crystal	symmetry	case	theory	result	experiment
BiCoGaO₆ (bismuth cobalt gallium oxide)	P4₂nm, tetragonal	-	r²SCAN+U+rVV10	calculated least direct gap 0.52 eV	-
AlRuO₃ (aluminum ruthenium oxide)	I4/mmm, tetragonal	-	r2SCAN meta-GGA	calculated least direct gap 0.86 eV	-
(CH₃Cl)₂(Cl₂)	C2/m, monoclinic	-	HSE06 hybrid DFT	calculated least direct gap 4.31 eV	-
CuAl3O6	R32	-	r2SCAN meta-GGA	calculated least direct gap 0.97 eV	-
NiAl₃O₆ (nickel aluminum oxide)	P1, triclinic	-	HSE06 hybrid DFT	calculated least direct gap 2.43 eV	-
AlVO₄ (aluminum vanadium oxide)	P3₁21, trigonal	-	HSE06 hybrid DFT	calculated least direct gap 5.16 eV; density 2.34 g/cm³; energy above competing phases 9 meV/atom	-
Al₂Ge₂O₇	P2/m, monoclinic	-	HSE06 hybrid DFT	calculated least direct gap 4.51 eV	-
BiNbO4	P213	-	HSE06 hybrid DFT	calculated least direct gap 5.61 eV; calculated band gap with spin-orbit coupling 4.86 eV	BiNbO4 (Pnna): band gap 3.08 eV (powder, diffuse reflectance); BiNbO4 (P-1): optical gap 3.36 eV (at an unstated temperature, by diffuse reflectance, on a polycrystal)
Fe2VO5	C2/c	-	r²SCANh	calculated least direct gap 0.56 eV; density 4.16 g/cm³; energy above competing phases 76 meV/atom	-
Na₂GeS₃	Cmc2₁, orthorhombic	-	HSE06 hybrid DFT	calculated least direct gap 3.64 eV	-
TlAuS₂ (thallium gold sulfide)	P2/c, monoclinic	no spin	r2SCAN meta-GGA	calculated least direct gap 1.39 eV	-
CsMgB₃F₁₂	R3̄c, rhombohedral	-	HSE06 hybrid DFT	calculated least direct gap 10.30 eV	-
LiSc₂TaO₆ (lithium scandium tantalum oxide)	Pmn2₁, orthorhombic	-	r2SCAN meta-GGA	calculated least direct gap 4.44 eV	-
AgSbTeSe	R3m	-	HSE06 hybrid DFT	calculated least direct gap 1.17 eV	-
Bi₂ZrO₅ (bismuth zirconium oxide)	Pnma, orthorhombic	-	r²SCAN+rVV10	calculated least direct gap 3.55 eV	-
ZrZn₂GeN₄	Pm, monoclinic	-	r2SCAN meta-GGA	calculated least direct gap 1.15 eV	-
MgMnO2	I41/amd	-	r²SCAN+U	calculated least direct gap 2.84 eV	-
YCuSe₂ (yttrium copper selenide)	P3m1, trigonal	-	HSE06 hybrid DFT	calculated least direct gap 2.53 eV; calculated band gap with spin-orbit coupling 1.85 eV	-
YMnSiO5	C2/c	-	HSE06 hybrid DFT	calculated least direct gap 3.73 eV; calculated band gap with spin-orbit coupling 3.52 eV	-
MnFeSc₂O₆ (manganese iron scandium oxide)	Cm, monoclinic	-	r²SCAN+U	calculated least direct gap 1.59 eV	-
o'-P₂O₅	-	-	HSE06 hybrid DFT	calculated least direct gap 7.44 eV	-
BeCO₃	R3̄c, rhombohedral	-	HSE06 hybrid DFT	calculated least direct gap 6.79 eV	-
TiRuS₃ (titanium ruthenium sulfide)	R3̄, rhombohedral	-	r²SCAN+rVV10	calculated least direct gap 0.57 eV	-
Mg2ScCr3O6(CO3)2	P1	-	HSE06 hybrid DFT	calculated least direct gap 4.49 eV	-